First-principles data

Calculations on a 2D sheet of TaS$_2$ with GGA-PBE yield an electronic density of states near the Fermi level (within about 0.2 eV) of 0.746 states/eV per atom.
When Co (Fm-3m) is measured, the Young's modulus is 199.7 GPa (β (fcc), 298 K) and the C11 is 225 GPa (298 K). When Co (P63/mmc) is measured, the shear modulus is 79 GPa. Calculations on Co (Fm-3m) with GGA-PBE yield an electronic density of states near the Fermi level (within about 0.2 eV) of 1.183 states/eV per atom, an average electron speed at the Fermi level of 3.718 10⁵ m/s, a spin polarization P close to the Fermi level of -73.49 %, an isotropic shear modulus μ (Hill approximation) of 102.4 GPa, an E$_{Hill}$ of 264.5 GPa and an elastic modulus C$_{11}$ of 292.4 GPa.
With GGA-PBEsol, we obtain for TaVRu$_2$ (No. 123) ((001)-plane biaxial strain: -2.25%) an electronic density of states near the Fermi level (within about 0.2 eV) of 0.835 states/eV per atom, an average electron speed at the Fermi level of 4.097 10⁵ m/s, an energy relative to the unstrained structure of 15.43 meV per atom and an avg. in-plane stress (+ = tension) of -8.150 GPa.
Calculations on HfZr$_2$CN$_2$ (No. 44) ([010], [100] shear strain component = +3.6%) with GGA-PBEsol yield an electronic density of states near the Fermi level (within about 0.2 eV) of 0.279 states/eV per atom, an energy relative to the unstrained structure of 7.879 meV per atom and a shear stress of 5.796 GPa.
With GGA-PBE, we obtain for Be$_5$Sc (No. 191) an electronic density of states near the Fermi level (within about 0.2 eV) of 0.283 states/eV per atom.
With r²SCAN, we obtain for HfWN (P31m) (+2.4% biaxial strain in the (11-20) plane) an electronic density of states near the Fermi level (within about 0.2 eV) of 0.278 states/eV per atom and an avg. in-plane stress (+ = tension) of 11.50 GPa.
With r²SCAN, we obtain for TiNbCuAl$_5$ (No. 123) ((001)-plane biaxial strain: -2%) an electronic density of states near the Fermi level (within about 0.2 eV) of 0.591 states/eV per atom, an energy relative to the unstrained structure of 11.68 meV per atom and an avg. in-plane stress (+ = tension) of -6.438 GPa.
With GGA-PBE, we obtain for LuYNi$_4$Si$_4$ (No. 12) an electronic density of states near the Fermi level (within about 0.2 eV) of 0.601 states/eV per atom.
Measurements on MnO2 (P42/mnm) find an ordered moment of 2.34 μB (for Mn). With revPBE, we obtain for rutile MnO$_2$ an electronic density of states near the Fermi level (within about 0.2 eV) of 0.166 states/eV per atom and a highest spin moment of any atom of 2.480 Bohr magnetons.
In experiments on CoNi (alloy, Fm-3m), the ordered moment is 1.8 μB (for Co, neutron diffuse scattering). Calculations on CoNi (No. 166) with r²SCAN yield an electronic density of states near the Fermi level (within about 0.2 eV) of 1.010 states/eV per atom, an average electron speed at the Fermi level of 3.781 10⁵ m/s, a spin polarization P close to the Fermi level of -73.68 % and a highest spin moment of any atom of 1.864 Bohr magnetons.
Calculations on BAlNSb (No. 160) (at 4 gigapascals) with DFT-LDA yield an electronic density of states near the Fermi level (within about 0.2 eV) of 0.187 states/eV per atom.
Calculations on Re$_2$ZnAl (No. 123) with GGA-PBEsol yield an electronic density of states near the Fermi level (within about 0.2 eV) of 0.925 states/eV per atom and an average electron speed at the Fermi level of 5.334 10⁵ m/s.
Calculations on GaAlBi$_2$ (No. 156) (under uniaxial strain of -2.4% in the [0001] direction, other dimensions fixed) with rSCAN (remark: doubtful: the k-mesh, or the interpolation on it, may be too coarse) yield an electronic density of states near the Fermi level (within about 0.2 eV) of 0.025 states/eV per atom.
Calculations on NbSTe (No. 187) with rev-vdW-DF2 yield an electronic density of states near the Fermi level (within about 0.2 eV) of 1.199 states/eV per atom.
Calculations on PtCuAl$_2$ (No. 123) with r²SCAN yield an electronic density of states near the Fermi level (within about 0.2 eV) of 0.229 states/eV per atom and an average electron speed at the Fermi level of 11.04 10⁵ m/s.
With r²SCAN, we obtain for AuCu3-type LuPd$_3$ an electronic density of states near the Fermi level (within about 0.2 eV) of 0.488 states/eV per atom, an average electron speed at the Fermi level of 4.655 10⁵ m/s, an isotropic shear modulus μ (Hill approximation) of 60.01 GPa, an E$_{Hill}$ of 158.3 GPa, an elastic modulus C$_{11}$ of 199.0 GPa and an elastic modulus C$_{12}$ of 119.4 GPa.
Calculations on Ni$_2$CuZn$_3$ (No. 123) ((110)-plane biaxial strain: -2%) with GGA-PBEsol yield an electronic density of states near the Fermi level (within about 0.2 eV) of 0.358 states/eV per atom, an energy relative to the unstrained structure of 8.092 meV per atom and an avg. in-plane stress (+ = tension) of -5.558 GPa.
Calculations on Fe$_6$PtNi (No. 123) ((110)-plane biaxial strain: -2.25%) with GGA-PBEsol yield an electronic density of states near the Fermi level (within about 0.2 eV) of 1.028 states/eV per atom, a spin polarization P close to the Fermi level of -55.74 %, a highest spin moment of any atom of 2.662 Bohr magnetons, an energy relative to the unstrained structure of 8.264 meV per atom and an avg. in-plane stress (+ = tension) of -4.691 GPa.
With DFT-LDA, we obtain for TiWN$_2$ (No. 166) an electronic density of states near the Fermi level (within about 0.2 eV) of 0.525 states/eV per atom and an average electron speed at the Fermi level of 6.041 10⁵ m/s.
Calculations on TaW2N3 (I4/mmm) (on the lattice of TaNb2N3) with GGA-PBE yield an electronic density of states near the Fermi level (within about 0.2 eV) of 0.599 states/eV per atom.
With PBE+D3(BJ), we obtain for B1 LaAs (remark: doubtful) an electronic density of states near the Fermi level (within about 0.2 eV) of 0.102 states/eV per atom.
With r²SCAN, we obtain for Ti$_2$Mo$_2$C$_3$ (No. 160) ((0001)-plane biaxial strain: +2%) an electronic density of states near the Fermi level (within about 0.2 eV) of 0.562 states/eV per atom, an energy relative to the unstrained structure of 14.80 meV per atom and an avg. in-plane stress (+ = tension) of 10.18 GPa.
Calculations on B2 TaRu (Pm-3m) with r²SCAN yield an electronic density of states near the Fermi level (within about 0.2 eV) of 1.470 states/eV per atom and an average electron speed at the Fermi level of 3.157 10⁵ m/s.
Calculations on TaWC2 (Imm2) with GGA-PBEsol yield an electronic density of states near the Fermi level (within about 0.2 eV) of 0.569 states/eV per atom and an average electron speed at the Fermi level of 3.361 10⁵ m/s.